Calculated properties

compound, symmetry, case, functional, remark, result, experimental value
ceria (CeO2), Fm-3m, -, r²SCANh, -, "calculated smallest direct band-gap energy E_g,dir 3.26 eV", "smallest direct gap 3.27 eV (cubic fluorite, powder, UV-vis absorption)"
zircon DyVO4, -, with r2SCAN cell and atomic positions, PBEsol with its own U and V, 4f levels left out, calculated VBM–CBM gap 3.75 eV, "optical gap 3.72 eV (roughly, at an unstated temperature, by diffuse reflectance, on a polycrystal)"
corundum-type Ti2O3, -, -, r²SCAN0, -, V/N 10.6 Å^3/atom, volume 10.53 Å³/atom (diffraction)
rock-salt ScN, Fm-3m, -, r²SCAN+D3, -, calculated VBM–CBM gap 0.31 eV, band gap 0.9 eV